First-principles data

[r2SCAN] V2W3 [P-1]: V/N = 14.8 A^3/atom
[r2SCAN] Sr3Zn3Bi [P63/m]: V/N = 30.9 A^3/atom
[r2SCAN] V2Ni9Ge [P4/mmm]: V/N = 11.0 A^3/atom
[r2SCAN] Y2Rh4Ga3Al [P-4m2]: V/N = 17.7 A^3/atom
[r2SCAN] Li4P4O8N4H4·4H2O [P-1]: V/N = 9.5 A^3/atom
[r2SCAN] RaBe2As2 [I4/mmm]: V/N = 20.7 A^3/atom
[r2SCAN] YNi12B6 [Cmc21]: V/N = 9.9 A^3/atom
[r2SCAN] YbCdP2O7 [P-1]: V/N = 12.2 A^3/atom
[r2SCAN] Ni2RhCu6 [P-6m2]: V/N = 11.7 A^3/atom
[r2SCAN] BaCaSn [P63mc]: V/N = 37.6 A^3/atom
[r2SCAN+rVV10] C5H8F4N2O [C2/c]: V/N = 8.4 A^3/atom; vs experiment: volume = 9.04 Å³/atom (93 K, diffraction)
[r2SCAN+rVV10] AgInCl5 [C2/c]: V/N = 25.9 A^3/atom
[r2SCAN+rVV10] (C2H10N2)(C4H2O4) [P-1]: V/N = 7.9 A^3/atom; vs experiment: volume = 8.17 Å³/atom (120 K, diffraction)
[r2SCAN] Ca2AlTiO6 [P21/c]: V/N = 10.8 A^3/atom
[r2SCAN+rVV10] C15H19AuClN3O [P21]: V/N = 9.8 A^3/atom
[r2SCAN] Ba2SrGa2Al3 [P63/mmc]: V/N = 27.6 A^3/atom